First-principles data

At the PBEsol level, CsCl-type RuSi (space group Pm-3m) (remark: doubtful: it includes the strain energy of another functional's geometry) shows an energy relative to the P213 structure of -13.04 meV/atom. At the PBEsol level, tetragonal AlW$_{4}$Ti$_{2}$Ta (space group P4/mmm) shows a density of states within about 0.2 eV of the Fermi level of 1.178 states/eV per atom. At the MACE-MPA-0 (machine-learned potential) level, rhombohedral ordered Sn$_{0.5}$Ge$_{0.5}$ (space group R-3m) shows a volume of 29.7 Å³/atom. According to CHGNet 0.3.0 (machine-learned potential), orthorhombic ordered Hf$_{0.25}$Zr$_{0.25}$Ti$_{0.5}$GeSi (space group C222) (+1.5% [010] uniaxial strain) has a volume of 16.6 Å³/atom. At the SevenNet-l3i5 (machine-learned potential) level, hexagonal Mg$_{6}$SiO$_{8}$ (space group P6$_{3}$mc) shows a volume of 14.8 Å³/atom. According to PBEsol, rhombohedral CrZr$_{2}$HfF$_{12}$ (space group R-3m) (biaxially strained by +1.2% in the (0001) plane) has a strain normal to the (0001) plane of -2.116 %. According to RPBE, trigonal Al$_{3}$Sc$_{2}$BN$_{6}$ (space group P3m1) (remark: doubtful: it includes the strain energy of another functional's geometry) has a formation energy of -1.18 eV/atom. According to r²SCAN, GeSi4C5 (space group Cm) (at 12 GPa) has a calculated band gap of 1.73 eV. According to r²SCAN, cubic PbCsF$_{3}$ (space group Pm-3m) (remark: doubtful: it includes the strain energy of another functional's geometry) has a formation energy of -2.69 eV/atom. At the PBEsol level, TiO2-II (space group Pbcn) (-0.5% biaxial strain in the (001) plane) shows a longest distance from O to its first shell of neighbours of 2.072 Å and a strain normal to the (001) plane of 0.457 %. As measured, Ge (P63/mmc) has a highest zone-centre phonon of 299 cm⁻¹ (4-layer polytype, powder, Raman). According to rev-vdW-DF2, hexagonal-diamond Ge (remark: without LO-TO splitting) has a highest zone-center phonon of 270 cm-1. According to LDA, rhombohedral Nb$_{3}$TaCN$_{3}$ (space group R3m) has a density of states within about 0.2 eV of the Fermi level of 0.419 states/eV per atom. At the SevenNet-l3i5 (machine-learned potential) level, MoP (space group P-6m2) (+1% biaxial strain in the (10-10) plane) shows an energy relative to the unstrained cell of 2.994 meV/atom and a mean in-plane stress, positive in tension of 3.258 GPa. According to vdW-DF, trigonal CaB$_{2}$I$_{8}$ (space group P-3m1) has an electron effective mass of 0.38 m_e. According to PET-OMat-S (machine-learned potential), Mn3FeSi4 (space group R3) has a formation energy of -0.49 eV/atom. At the WC level, VWN2 (space group R-3m) (on the lattice of TiWN2) shows a calculated band gap of 0.00 eV.